First-principles data

Co4CuNiRu6 (space group P3m1, no. 156) by HSE06 hybrid DFT → net magnetic moment μ 0.80 μB per atom
Li9Mg2CoO3 (space group P-3m1) by DFT (PBEsol) → net magnetic moment μ 0.06 μB per atom
Bi3FeO7 (space group C2221, no. 20) by HSE06 hybrid DFT (remark: not the ground state) → net magnetic moment μ 0.27 μB per atom
Co7Ti (space group P-6m2, no. 187), (0001)-plane biaxial strain: +1.5%, cell clamped out of plane by r2SCAN meta-GGA (remark: doubtful) → net magnetic moment μ 1.22 μB per atom
Co6FeSb (space group P4/mmm, no. 123) by DFT (PBEsol) → net magnetic moment μ 1.24 μB per atom
AgCrTe2 (space group Cm, no. 8) by DFT-LDA (remark: not the ground state) → net magnetic moment μ 0.00 μB per atom
AlCoTi3W (space group Amm2, no. 38) by DFT (PBEsol) → net magnetic moment μ 0.03 μB per atom
B2Fe5Si (space group I4/mcm, no. 140) by DFT (PBEsol) → net magnetic moment μ 1.01 μB per atom; vs expt.: saturation moment per atom = 1.133 μB (tetragonal Cr5B3 type, ceramic, 5 K, SQUID magnetometry)